According to LDA, Zn2Hg2Se3Te in Pm (+2.4% uniaxial strain along [100]) has a volume of 26.7 Å³ per atom.

At the PET-OMAD-S (machine-learned potential) level, TiHf5N6 in P4/mmm ([100] axis strained uniaxially by +2%) shows a volume of 11.2 Å³ per atom.

At the PET-OMAD-S (machine-learned potential) level, Ta2Si in I4/mcm shows a volume of 15.8 Å³ per atom.

Experiment gives PtHfSi (Pnma) a volume of 15.91 Å³/atom (diffraction). At the r2SCAN level, PtHfSi in Pnma shows a volume of 16.0 Å³ per atom.

At the PBE level, Cs2ClBr in P4/mmm shows a volume of 39.8 Å³ per atom.

According to GFN1-xTB (tight binding), Si5Ge4Sn in R3m (4 GPa) has a volume of 22.6 Å³ per atom.

According to PET-OMat-S (machine-learned potential), Ni3PdSi4 in Pm (+2.25% (100) biaxial strain) has a volume of 13.1 Å³ per atom.

At the PBE+U level, MnV3P4O16 in Pm shows a volume of 12.4 Å³ per atom.

According to PET-MAD-S 1.6 (machine-learned potential), BiMgNa in P4/nmm has a volume of 28.9 Å³ per atom.

Measurements on CuAlS2 (I-42d) find a volume of 18.57 Å³/atom (diffraction). At the PBE level, CuAlS2 (copper aluminium disulphide) in Pmn21 shows a volume of 19.0 Å³ per atom.

At the PBE+U level, Pd7Gd3BC in P63/mmc shows a volume of 16.8 Å³ per atom.

As measured, CrB (Cmcm) has a volume of 8.50 Å³/atom (diffraction). According to PET-OMat-S (machine-learned potential), CrB (chromium monoboride) in Cmcm has a volume of 8.3 Å³ per atom.

At the PBE+SOC level, PtTiSi in F-43m shows a volume of 17.1 Å³ per atom.

At the PBEsol level, Co2NiTiSi2 in P21/c shows a volume of 11.8 Å³ per atom.

According to PW91, Sr2MnFeO6 in P4/mmm has a volume of 11.5 Å³ per atom.

Experiment gives PdS (P42/m) a volume of 17.08 Å³/atom (diffraction). According to PET-OMat-S (machine-learned potential), vysotskite (PdS) in P42/m has a volume of 17.7 Å³ per atom.

In experiments on unstrained GaFe3 (Pm-3m), the volume is 12.45 Å³/atom (diffraction). At the LDA level, L12 GaFe3 ([001] axis strained uniaxially by -2.4%) shows a volume of 11.3 Å³ per atom.

According to PBE, Zr3Hf2O10 in R-3m (-1.5% (11-20) biaxial strain) has a volume of 10.9 Å³ per atom.

When unstrained SiO2 (P6222) is measured, the volume is 13.23 Å³/atom (diffraction). According to PET-OMat-S (machine-learned potential), high quartz (silicon(IV) oxide) (+1.5% (0001) biaxial strain) has a volume of 14.2 Å³ per atom.

Experiment gives ZrSiO4 (I41/amd) a volume of 10.90 Å³/atom (diffraction). At the r2SCAN level, ZrSiO4 (zirconium(IV) silicate) in Pmma shows a volume of 23.0 Å³ per atom.

At the PBEsol level, Cu4CdMgSi2Se8 in Pm (+2% (001) biaxial strain) shows a volume of 22.3 Å³ per atom.

According to PET-OMat-S (machine-learned potential), AlBNP in P3m1 has a volume of 11.6 Å³ per atom.

At the optB88-vdW level, AgGaSeTe in R3m shows a volume of 26.2 Å³ per atom.

In the lab, unstrained V2Hf (Fd-3m) shows a volume of 16.97 Å³/atom (diffraction). At the PBEsol level, cubic Laves phase V2Hf (+1% (001) biaxial strain) shows a volume of 15.7 Å³ per atom.